Within r2SCAN, AsSSn2 [R-3m, rhombohedral] is found to have a magnetic moment per atom of 0.00 μ_B/atom.
Within r2SCAN, LaAuSb2 [P4/nmm] is found to have a volume of 26.5 A^3/atom. In the lab, it shows a volume of 25.66 Å³/atom (diffraction).
Within DD-r2SCANH with spin-orbit coupling, Li3O9Ta2V [P3c1, trigonal] is found to have a difference between the lowest direct and fundamental band gaps (E_dir − Eg) in DD-r2SCANH of 0.10 eV.
Within HSE06, Na2O3Sn2 [Pmn21, orthorhombic] is found to have a calculated minimum vertical gap between the valence and conduction bands of 2.48 eV.
Within a learned potential, which relaxed it where DFT didn't, Rh2ZrPb [Fm-3m] is found to have an average atomic volume at the MLIP-relaxed geometry of 17.25 A^3/atom, a formation energy of the structure optimised solely with a machine-learnt potential of -0.552 eV/atom and a ML-potential energy above competing phases at the potential's own optimised structure of 76 meV per atom.
Within PBEsol, Pd5SeZn [P4/mmm, tetragonal] is found to have a ρph(300 K) along the most conductive axis of 18.70 uOhm cm, a maximum-to-minimum directional resistivity ratio of 1.66, a phonon-limited electrical resistivity at 77 K from the Ziman formula of 5.01 uOhm cm, a phonon-limited (1/ρ)(dρ/dT) at T = 300 K of 0.35 % per K, an electron mean free time in the Drude model at 300 K of 22.8 fs and a DFT-PBEsol intraband plasma frequency of 2.91 eV.
Within PBEsol, Li2N5Ti4 [P-3m1, trigonal] is found to have a magnetic moment per atom of 0.00 μ_B/atom.
Br2HNNa6 [Fm-3m, cubic] was studied in r2SCAN, where its heat of formation equals -0.65 eV/atom.
AuLa4Pt2 [Fdd2, orthorhombic] was studied in r2SCAN, where its heat of formation equals -0.99 eV/atom.
rhombohedral lead(II) zirconate [R3m, rhombohedral] was studied in r2SCAN, for one domain at 0 K, where its abs(d33) equals 5.0 pC/N.
SnBi [P-3m1] was studied in r2SCAN, where its magnetic moment per atom equals 0.00 μ_B/atom.
Within r2SCAN, AgGa2LiS4 [I-4, tetragonal] is found to have a heat of formation of -0.92 eV/atom.
CCdFO3Rb [P-6m2, hexagonal] was studied in HSE06, where its calculated minimum vertical gap between the valence and conduction bands equals 3.59 eV. In the lab, it shows an optical gap of 5.05 eV (powder, diffuse reflectance).
Within r2SCAN, S4ScTa [I-4, tetragonal] is found to have a crystal density of 3.36 g/cm3.
Within r2SCAN+rVV10, CaLiP [Pnma, orthorhombic] is found to have a crystal density of 2.29 g/cm3, a formation energy with respect to competing phases of -88 meV per atom and a cohesive energy per atom of 3.67 eV/atom.
CaCs2F4 [I4/mmm, tetragonal] was studied in HSE06, where its calculated minimum vertical gap between the valence and conduction bands equals 8.47 eV.